* Ag2FeSiS4 (space group Pc): r2SCAN+rVV10 volume per atom 20.5 Å3/atom
* F<sub>9</sub>SbXe (space group P1, No. 1): r2SCAN volume per atom 16.2 Å3/atom
* B<sub>18</sub>H<sub>28</sub>K<sub>4</sub> (space group C2/m, No. 12): r2SCAN volume per atom 10.7 Å3/atom
* Cs2WBr6 (space group Fm-3m): r2SCAN+rVV10 volume per atom 33.6 Å3/atom [experimental value: volume 34.34 Å³/atom (diffraction)]
* Li<sub>15</sub>Al<sub>2</sub>Si<sub>3</sub> (lithium aluminum silicide) (space group R3m, No. 160): PBE volume per atom 15.3 Å3/atom
* Cr3MoO8 (space group P2): r2SCAN+U volume per atom 10.0 Å3/atom
* BrOV (space group Pmmn, No. 59): PBE volume per atom 20.5 Å3/atom [experimental value: volume 17.92 Å³/atom (diffraction)]
* YCo5 (space group P6/mmm): r2SCAN volume per atom 13.7 Å3/atom [experimental value: volume 13.88 Å³/atom (diffraction)]
* LiIrSi (lithium iridium silicide) (space group Pnma, No. 62): r2SCAN volume per atom 14.7 Å3/atom
* AgPS<sub>3</sub> (space group C2/m, No. 12): r2SCAN+D4 volume per atom 21.2 Å3/atom [experimental value: volume 21.13 Å³/atom (diffraction)]
* SrPtGe (strontium platinum germanide) (space group P6<sub>3</sub>/mmc, No. 194): PBE volume per atom 24.6 Å3/atom
* Sr<sub>3</sub>CoN<sub>3</sub> (strontium cobalt nitride) (space group P6<sub>3</sub>/m, No. 176): PBEsol volume per atom 18.1 Å3/atom
* GdTa<sub>3</sub>C<sub>4</sub> (gadolinium tantalum carbide) (space group R-3m, No. 166): r2SCAN volume per atom 12.2 Å3/atom
* Cs<sub>2</sub>CuF<sub>4</sub> (cesium copper fluoride) (space group Cmce, No. 64): PBE volume per atom 21.1 Å3/atom
* PuH<sub>3</sub> (plutonium hydride) (space group I4/mmm, No. 139): r2SCAN volume per atom 9.3 Å3/atom
* BLiO<sub>2</sub> (space group Pna2<sub>1</sub>, No. 33): r2SCAN+rVV10 volume per atom 7.1 Å3/atom [experimental value: BLiO2 (P21/c): volume 9.26 Å³/atom (diffraction)]
* TiCo<sub>2</sub>Be intermetallic (space group Fm-3m, No. 225): r2SCAN volume per atom 10.6 Å3/atom
* Li<sub>3</sub>Cu<sub>4</sub>NiO<sub>8</sub> (lithium copper nickel oxide) (space group C2/m, No. 12): r2SCAN volume per atom 9.0 Å3/atom
* RaBiO2I (space group I41/amd): r2SCAN+rVV10 volume per atom 26.2 Å3/atom
* Cl<sub>3</sub>GeH (space group P2<sub>1</sub>/c, No. 14): r2SCAN+D4 volume per atom 25.7 Å3/atom
* ordered Cs<sub>0.75</sub>Li<sub>0.25</sub>Pb (space group P-4m2, No. 115), spin-paired calculation: PBE volume per atom 48.5 Å3/atom
* Gd15YO20Se4 (space group P3m1): r2SCAN volume per atom 16.0 Å3/atom
* NO<sub>3</sub> (space group Cmme, No. 67): r2SCAN+D4 volume per atom 15.0 Å3/atom
* H<sub>2</sub>S<sub>3</sub>Si (space group Cmc2<sub>1</sub>, No. 36): r2SCANh volume per atom 19.4 Å3/atom
* HLuMoO<sub>5</sub> (space group C2/c, No. 15): r2SCAN volume per atom 16.7 Å3/atom
* WIrPt2 (space group Pmmn): r2SCAN volume per atom 15.0 Å3/atom
* K2TcBr6 (space group P21/c): r2SCAN+rVV10 volume per atom 30.3 Å3/atom
* CoTeO4 (space group P21/c): r2SCAN+rVV10 volume per atom 11.0 Å3/atom
* RbAuCl3 (space group P42/mnm): r2SCAN+rVV10 volume per atom 28.0 Å3/atom
* CCr<sub>3</sub>N (space group Cmcm, No. 63): r2SCAN volume per atom 9.7 Å3/atom
* Fe3TiO6 (space group P1): r2SCAN+U volume per atom 10.6 Å3/atom
* BaH<sub>3</sub>N (space group P2<sub>1</sub>/m, No. 11): r2SCAN volume per atom 12.6 Å3/atom